Computed values

We ran r2SCAN meta-GGA on Ta3Si5 (Pmmm, orthorhombic) (at the lattice parameters of Ta3As5) and found that its DOS within ~0.2 eV of EF is 0.683 states/eV per atom.
We ran rigid-ion Morse (force field) on SnZr2SiO8 (Cmm2, orthorhombic) and found that its bulk modulus is 255 GPa.
When TiNb3Li4 (Im-3m, cubic) is calculated with r2SCAN meta-GGA, the volume per atom is 15 A^3/atom.
When rock-salt silver monochloride is calculated with r2SCAN meta-GGA, the volume per atom is 21 A^3/atom. When AgCl (Fm-3m) is measured, the volume is 21.33 Å³/atom (diffraction).
When PdS2 (palladium disulfide) (P-3m1, trigonal) (at p = 3 GPa) is calculated with optB88-vdW, the DOS within ~0.2 eV of EF is 0.330 states/eV per atom.
We ran PET-OMat-S (machine-learned potential) on LiSnBi (F-43m, cubic) and found that its c11 is 22.77 GPa, its c12 is 35.26 GPa and its c44 is -15.72 GPa.
When Hf2Ti2VN5 (C2/m, monoclinic) is calculated with r2SCAN meta-GGA, the DOS within ~0.2 eV of EF is 0.342 states/eV per atom.
When HfNb2CN2 (C2/c, monoclinic) is calculated with DFT (PBEsol), the DOS within ~0.4 eV of EF is 0.336 states/eV per atom and the energy relative to the Immm ordering is -18.45 meV atom⁻¹.